Computed values

[vdW-DF-cx] AlBNP (P3m1, No. 156), under 5 GPa: atomic volume = 11.3 A^3/atom
[PBEsol] GaAlP2 (P3m1): atomic volume = 20.3 A^3/atom
[PET-OMAD-S (machine-learned potential)] ZnNa2SiS2Se2 (Fmm2, No. 42): atomic volume = 24.0 A^3/atom
[TM] Fe3Ru3Zr2HfSi3 (Imm2, No. 44): atomic volume = 13.7 A^3/atom
[EAM (force field)] fcc gold, +3% equibiaxial strain in (111): atomic volume = 17.4 A^3/atom [measured: unstrained Au (Fm-3m): volume = 16.96 Å³/atom (diffraction)]
[PET-MAD-S 1.6+D3(BJ) (machine-learned potential)] ScAl4N5 (I-4m2), -1.5% uniaxial strain along [100]: atomic volume = 11.0 A^3/atom
[r²SCAN] HfW (P4/nmm): atomic volume = 18.7 A^3/atom
[r²SCAN] Ag2Bi2SeTe3 (C2/m): atomic volume = 28.7 A^3/atom
[r²SCAN] rutile GeO2 (P42/mnm), +1.6% uniaxial strain along [110]: atomic volume = 9.5 A^3/atom [measured: unstrained GeO2 (P42/mnm): volume = 9.20 Å³/atom (diffraction)]
[PET-OMat-S (machine-learned potential)] Cu5Pt (P2/m, No. 10): atomic volume = 12.5 A^3/atom
[LDA] Al3Zr (P4/mmm): atomic volume = 17.3 A^3/atom [measured: Al3Zr (I4/mmm): volume = 17.26 Å³/atom (diffraction)]
[PBEsol] cesium trichlorostannate (Pnma, No. 62): atomic volume = 31.0 A^3/atom [measured: CsSnCl3 (Pm-3m): volume = 33.35 Å³/atom (diffraction)]
[HSE03] L12 Rh3Zr: atomic volume = 15.0 A^3/atom [measured: volume = 15.06 Å³/atom (diffraction)]
[MACE-MPA-0 (machine-learned potential)] ZrNb (Fd-3m): atomic volume = 20.5 A^3/atom
[r²SCAN] GaInN2 (R-3m, No. 166), +1.6% equibiaxial strain in (10-10): atomic volume = 11.3 A^3/atom
[PBEsol] TlCdCsCl6 (P312, No. 149), -1.5% equibiaxial strain in (0001): atomic volume = 33.5 A^3/atom